DFT results

When monoclinic Ag2TaTi (P2/m) is calculated with EAM (force field), the cell volume per atom is 17.7 Å³/atom.
When α-V2O5 (Pmmn) (-1.5% biaxial strain in the (100) plane) is calculated with LDA (remark: doubtful: it relaxed to a cell whose proportions differ from the given one's by over 8%), the cell volume per atom is 11.4 Å³/atom. As measured, unstrained V2O5 (Pmmn) has a volume of 12.80 Å³/atom (292 K, diffraction).
When orthorhombic CoRuLu2C2 (Pmmm) is calculated with MACE-MPA-0 (machine-learned potential), the cell volume per atom is 14.8 Å³/atom.
When Ba2FeNbO6 (P4/mmm) is calculated with SevenNet-l3i5 (machine-learned potential), the cell volume per atom is 14.0 Å³/atom.
When HgS (P63mc) is calculated with LDA, the cell volume per atom is 24.8 Å³/atom. In the lab, HgS (F-43m) shows a volume of 25.05 Å³/atom (diffraction).
When HfSnO4 (I41/a) is calculated with PBE, the cell volume per atom is 11.6 Å³/atom.
We ran PBE on cubic KCs2SbI6 (Fm-3m) and found that its cell volume per atom is 53.3 Å³/atom.
We ran PBE on Sr2ZrSnO6 (I4/m) and found that its cell volume per atom is 14.2 Å³/atom.